With PET-MAD-S 1.6 (machine-learned potential), we obtain for Ti2VCN2 [C2] (C2 order) a speed of sound (shear waves, polycrystal) of 5.344 km s⁻¹ and a Debye temperature derived from elastic moduli of 836.0 K.
Calculations on infinite-layer CaFeO$_{2}$ [P4/mmm] (same cell size and shape as CaCuO$_{2}$) with PBEsol yield a speed of sound (shear waves, polycrystal) of 4.164 km s⁻¹ and a Debye temperature derived from elastic moduli of 607.5 K.
Calculations on ordered HfGe$_{0.5}$Si$_{0.5}$O$_{4}$ [Cmmm] with PBEsol yield a speed of sound (shear waves, polycrystal) of 4.041 km s⁻¹ and a Debye temperature derived from elastic moduli of 612.1 K.
Measurements on Li (P63/mmc) find a Debye temperature of 355 K (hcp, calorimetric). Measurements on Li (phase not stated) find a transverse speed of sound of 2820 m/s, or 2.82 km/s (83 K). With PBE+D3(BJ), we obtain for hexagonal close-packed metallic lithium a speed of sound (shear waves, polycrystal) of 3.168 km s⁻¹ and a Debye temperature derived from elastic moduli of 396.7 K.
When SiC (3C, F-43m) is measured, the Debye temperature is 1200 K (quoted as acoustic-phonon Debye temperature, approximate). When SiC (phase not stated) is measured, the transverse speed of sound is 7.6 km/s (macroscopically isotropic). With PBEsol, we obtain for 2H-SiC [P63mc] a speed of sound (shear waves, polycrystal) of 7.580 km s⁻¹ and a Debye temperature derived from elastic moduli of 1140 K.
In experiments on Ge (Fd-3m), the transverse speed of sound is 3.26 km/s and the Debye temperature is 374 K (pure). With PBE, we obtain for germanium-IV a speed of sound (shear waves, polycrystal) of 2.583 km s⁻¹ and a Debye temperature derived from elastic moduli of 302.6 K.
Calculations on GeSi9 [I-4] with PBE yield a speed of sound (shear waves, polycrystal) of 4.852 km s⁻¹ and a Debye temperature derived from elastic moduli of 581.4 K.
Calculations on In2GaAl3P6 [P3m1] with PBE yield a speed of sound (shear waves, polycrystal) of 3.401 km s⁻¹ and a Debye temperature derived from elastic moduli of 398.2 K.
Calculations on ordered CdSe$_{0.5}$Te$_{0.5}$ [R3m] with PBE yield a speed of sound (shear waves, polycrystal) of 1.559 km s⁻¹ and a Debye temperature derived from elastic moduli of 161.9 K.
With PBE, we obtain for Ga$_{7}$P$_{5}$As$_{2}$ [R3m] a speed of sound (shear waves, polycrystal) of 3.324 km s⁻¹ and a Debye temperature derived from elastic moduli of 393.2 K.
With PBE, we obtain for NaHgSb [P63/mmc] (remark: doubtful: the smearing may have much effect on the result) a speed of sound (shear waves, polycrystal) of 1.222 km s⁻¹ and a Debye temperature derived from elastic moduli of 130.4 K.
Calculations on ordered Mg$_{0.75}$Zn$_{0.25}$O [Pm$\bar{3}$m] with LDA yield a speed of sound (shear waves, polycrystal) of 5.154 km s⁻¹ and a Debye temperature derived from elastic moduli of 808.9 K.
Calculations on PdMg [R-3m] with PBEsol yield a speed of sound (shear waves, polycrystal) of 2.123 km s⁻¹ and a Debye temperature derived from elastic moduli of 282.1 K.
With PBEsol, we obtain for wurtzite beryllium selenide a speed of sound (shear waves, polycrystal) of 3.500 km s⁻¹ and a Debye temperature derived from elastic moduli of 449.3 K.
With PBEsol, we obtain for Ba$_{2}$TiFeO$_{6}$ [P4/mmm] a speed of sound (shear waves, polycrystal) of 4.063 km s⁻¹ and a Debye temperature derived from elastic moduli of 583.4 K.
Calculations on BaSrZrSnO$_{6}$ [P4$_{2}$/mmc] with rigid-ion Morse (force field) yield a speed of sound (shear waves, polycrystal) of 3.954 km s⁻¹ and a Debye temperature derived from elastic moduli of 540.3 K.
With SevenNet-l3i5 (machine-learned potential), we obtain for ordered Mg$_{0.25}$Hg$_{0.5}$Zn$_{0.25}$Se [I$\bar{4}$2m] a speed of sound (shear waves, polycrystal) of 1.589 km s⁻¹ and a Debye temperature derived from elastic moduli of 175.0 K.
In the lab, LiNbO3 (R3c) shows a Debye temperature of 583 K (4 to 10 K, calorimetric, niobium-rich crystal, heat capacity). In the lab, LiNbO3 (trigonal, R3c) shows a transverse speed of sound of 3.777 km/s (single crystal, 293 K, Hill average of single-crystal constants, adiabatic, resonance). Calculations on LN (LiNbO$_{3}$) [P4/mbm] with PBEsol yield a speed of sound (shear waves, polycrystal) of 4.772 km s⁻¹ and a Debye temperature derived from elastic moduli of 703.2 K.
With PBE, we obtain for PtZn$_{2}$ [Fm$\bar{3}$m] (remark: doubtful) a speed of sound (shear waves, polycrystal) of 1.112 km s⁻¹ and a Debye temperature derived from elastic moduli of 144.4 K.
Experimentally, InN (P63mc) has a Debye temperature of 660 K (298 K). Calculations on InN [F-43m] with SevenNet-l3i5 (machine-learned potential) yield a speed of sound (shear waves, polycrystal) of 2.645 km s⁻¹ and a Debye temperature derived from elastic moduli of 349.4 K.
With PBEsol, we obtain for Y$_{2}$AlN$_{3}$ [Immm] a speed of sound (shear waves, polycrystal) of 4.302 km s⁻¹ and a Debye temperature derived from elastic moduli of 613.0 K.
Calculations on GaB$_{3}$As$_{3}$Sb [Pmm2] with PBEsol yield a speed of sound (shear waves, polycrystal) of 3.833 km s⁻¹ and a Debye temperature derived from elastic moduli of 492.1 K.
Measurements on Cu2O (Pn-3m) find a Debye temperature of 181 K (from elastic constants). Calculations on dicopper oxide (Cu$_{2}$O) [Pn$\bar{3}$m] with PBEsol (remark: doubtful) yield a speed of sound (shear waves, polycrystal) of 0.833 km s⁻¹ and a Debye temperature derived from elastic moduli of 122.1 K.
In the lab, Al2O3 (R-3c) shows a transverse speed of sound of 6.373 km/s (polycrystal, Lucalox). In the lab, Al2O3 (phase not stated) shows a Debye temperature of 923 K (approximate). Calculations on aluminium oxide (Al$_{2}$O$_{3}$) [R$\bar{3}$] with PBEsol yield a speed of sound (shear waves, polycrystal) of 5.900 km s⁻¹ and a Debye temperature derived from elastic moduli of 934.3 K.